At the HSEsol, Reuss's bound, as under hydrostatic pressure level, ulexite (NaCaB5O6(OH)6·5H2O) shows a bulk modulus of 40 GPa.

At the r²SCAN+rVV10 level, Cs2W3O9(TeO3) (P6_3) shows a bulk modulus of 64 GPa.

At the PBE+U level, nickel orthosilicate spinel shows a bulk modulus of 195 GPa. Measurements on it find a bulk modulus of 223 GPa (spinel).

At the BEEF-vdW level, TmZn (Pm-3m) shows a bulk modulus of 65 GPa. Experimentally, TmZn (Pm-3m) has a bulk modulus of 70.7 GPa (300 K).

According to revPBE, half-Heusler TiNiSn (F-43m) has a bulk modulus of 118 GPa. In experiments on TiNiSn (F-43m), the bulk modulus is 124.9 GPa.

According to PBEsol, cubic perovskite strontium titanate has a bulk modulus of 186 GPa. Measurements on it find a bulk modulus of 174 GPa (perovskite, isotropic aggregate).

At the PBEsol level, HfB2O5 (P21/c) shows a bulk modulus of 232 GPa. In the lab, HfB2O5 (P21/c) shows a bulk modulus of 223 GPa (single crystal, synchrotron single-crystal X-ray diffraction in a diamond anvil cell).

At the vdW-DF3-opt2 level, hcp Re (P63/mmc) shows a bulk modulus of 379 GPa. In experiments on it, the bulk modulus is 372 GPa (hcp).

At the rVV10 level, hcp hafnium shows a bulk modulus of 112 GPa. In experiments on it, the bulk modulus is 108.5 GPa (polycrystal average from elastic constants).

At the revTPSS level, O'3-sodium nickel oxide shows a bulk modulus of 123 GPa. When it is measured, the bulk modulus is 119.6 GPa (monoclinic Jahn-Teller distorted layered, 290 K, high-pressure neutron powder diffraction).

At the vdW-DF-cx level, niobium iron antimonide (F-43m) shows a bulk modulus of 181 GPa.

At the PBE level, WB4 (P63/mmc) shows a bulk modulus of 295 GPa. In the lab, WB4 (hexagonal hP10, P63/mmc) shows a bulk modulus of 262.5 GPa (single crystal, 295 K, single-crystal X-ray diffraction under pressure to 54 GPa).

According to PBEsol, potassium iodide (Fm-3m) has a bulk modulus of 12 GPa. Experiment gives it a bulk modulus of 11.7 GPa (rocksalt, 293 K).

According to r2SCAN, lanthanum hexaboride (Pm-3m) has a bulk modulus of 180 GPa. Measurements on it find a bulk modulus of 170 GPa (single crystal, 200 K, ultrasonic).

According to B3LYP, B2 YMg (Pm-3m) has a bulk modulus of 43 GPa. Experimentally, it has a bulk modulus of 42 GPa (Voigt average from measured stiffnesses).

According to vdW-DF-cx, rock-salt europium selenide (Fm-3m) has a bulk modulus of 50 GPa. Measurements on EuSe (Fm-3m) find a bulk modulus of 52 GPa (298 K).

At the PBEsol level, inverse spinel magnesium ferrite (Imma) shows a bulk modulus of 161 GPa. Measurements on MgFe2O4 (spinel, Fd-3m) find a bulk modulus of 170.5 GPa (300 K, powder XRD equation of state).

At the r²SCAN+D3 level, kosmochlor (NaCrSi2O6) shows a bulk modulus of 135 GPa. When it is measured, the bulk modulus is 127.5 GPa (single crystal, single-crystal X-ray P-V data to 9.28 GPa).

At the LAK level, α-AgGaO2 (R-3m) shows a bulk modulus of 144 GPa. Measurements on AgGaO2 (R-3m) find a bulk modulus of 169 GPa (3-layer polytype, powder, synchrotron XRD to 9.7 GPa).

At the PBE, Reuss's bound, as under hydrostatic pressure level, xenotime terbium phosphate shows a bulk modulus of 129 GPa.

At the BEEF-vdW level, RhAs3 (Im-3) shows a bulk modulus of 105 GPa. Measurements on RhAs3 (Im-3) find a bulk modulus of 130 GPa (skutterudite).

At the B3LYP level, CaCu5-type LaNi5 (P6/mmm) shows a bulk modulus of 116 GPa. Experimentally, it has a bulk modulus of 127 GPa (hexagonal).

According to vdW-DF-cx, beta-sodium borohydride (P4_2/nmc) has a bulk modulus of 20 GPa. In the lab, NaBH4 (P42/nmc) shows a bulk modulus of 22.2 GPa (tetragonal).

At the optB86b-vdW level, uranium dioxide (Fm-3m) shows a bulk modulus of 212 GPa. Experiment gives UO2 (Fm-3m) a bulk modulus of 212 GPa (cubic, 293 K, polycrystal average from single-crystal data).